Calculated properties

We ran r²SCAN on BePtF6 (space group R-3) and found that its density is 6.48 g/cm³, its energy above competing phases is 52 meV/atom and its cohesive energy is 4.01 eV/atom.

We ran HSE (32% exact exchange) on Al24Ga16In8N48:Se at a strain of −1% and found that its energy over the unstrained binaries is 94 meV per cation.

When the (001) surface of SrPdO2 (space group P4/mmm) (another cut) is calculated with r²SCAN, the surface energy is 1.69 J/m2.

When hexagonal Ir6Sn5B2 (space group P-62m, hexagonal) is calculated with r²SCAN, the volume is 16.5 Å³/atom. As measured, it has a volume of 16.18 Å³/atom (diffraction).

We ran r²SCAN on trigonal LaYHf2Be5 (space group P-3m1, trigonal) and found that its density is 6.52 g/cm³, its cohesive energy is 4.56 eV/atom and its states at Fermi level is 0.398 per eV per atom.

We ran r²SCAN on orthorhombic YUAsTe2 (space group Cmcm, orthorhombic) and found that its volume is 29.8 Å³/atom.

We ran r2SCAN+rVV10 on tetragonal GaSbO4 (space group P-421m, tetragonal) and found that its density is 6.61 g/cm³, its energy above competing phases is -105 meV/atom and its cohesive energy is 4.74 eV/atom. In the lab, GaSbO4 (tetragonal, P42/mnm) shows a density of 6.57 g/cm³ (powder, from lattice parameters, X-ray density).

We ran r²SCAN on parascandolaite (KMgF3) and found that its hole self-trapping energy is 1.34 eV and its depth of the self-trapped hole's level is 4.11 eV.